zinc-blende TlP (temperature: 300) was studied in DFT-PBEsol, where its share of the heat-carrying phonons' scattering that is by four-phonon collisions at 300 K by the Boltzmann equation in PBEsol equals 40.0 % and its free path beyond which half of the heat is carried at 300 K by the Boltzmann equation in PBEsol equals 666.4 nm.
Cu$_{4}$CaAs$_{2}$ [#166] was studied in DFT-r2SCAN, where its highest vibration at Γ, without the longitudinal shift equals 210 cm⁻¹, its lowest optical vibration equals 69 cm⁻¹ and its frequency of Ca in step with its own copies equals 165.1 cm⁻¹.
Within r²SCAN+rVV10, inverse perovskite PbBa$_{3}$O [#221] (remark: only rough, in a semimetal) is found to have a ratio of the second-greatest to the greatest of the three principal plasma energies of 1.
MgCa$_{2}$BaSi$_{2}$O$_{8}$ [#147] was studied in DFT-r2SCAN, where its volume equals 12.4 Å³ per atom. Measurements on MgCa2BaSi2O8 (P-3) find a volume of 12.38 Å³/atom (diffraction).
HgAg$_{2}$SiTe$_{2}$Se$_{2}$ [#5] was studied in r²SCANh, of the electrons alone, at long wavelengths, where its birefringence equals 0.026 and its refractive index equals 2.894.
Mo$_{2}$Mg$_{4}$O$_{9}$ [#15] was studied in r²SCAN+U, where its calculated least direct gap equals 1.51 eV.
Within DFT-r2SCAN, Al$_{2}$Sc$_{6}$C [#225] is found to have a density of 3.11 g/cm³, an energy above competing phases of 18 meV/atom, a cohesive energy of 4.83 eV/atom and a states at Fermi level of 0.87 per eV per atom.
Ga$_{2}$V$_{3}$TiC$_{2}$ [#156] was studied in DFT-r2SCAN, where its density equals 6.21 g/cm³, its energy above competing phases equals 2 meV/atom, its cohesive energy equals 5.60 eV/atom and its states at Fermi level equals 0.44 per eV per atom.
Within DFT-r2SCAN, Y3BiS6 [P21/m] is found to have a formation energy of -1.89 eV per atom.
δ-WN(10-11) [#187] was studied in DFT-r2SCAN, where its surface energy equals 1.57 J/m².
GaRh$_{3}$Sr$_{2}$ [#166] (wavelength: 1000, thickness: 10) was studied in DFT-r2SCAN, where its yellowness b* equals 7, its chroma C* equals 8, its share of sunlight that a flat surface absorbs equals 40 %, its transmittance of daylight through a film 10 nm thick equals 25 %, its width of the hyperbolic range of photon energy equals 0.00 eV and its contrast of the reflectance between polarisations at 1000 nm equals 12 points.
GaBaGe(10-14) [#194] was studied in r²SCAN+rVV10, where its work function equals 3.18 eV.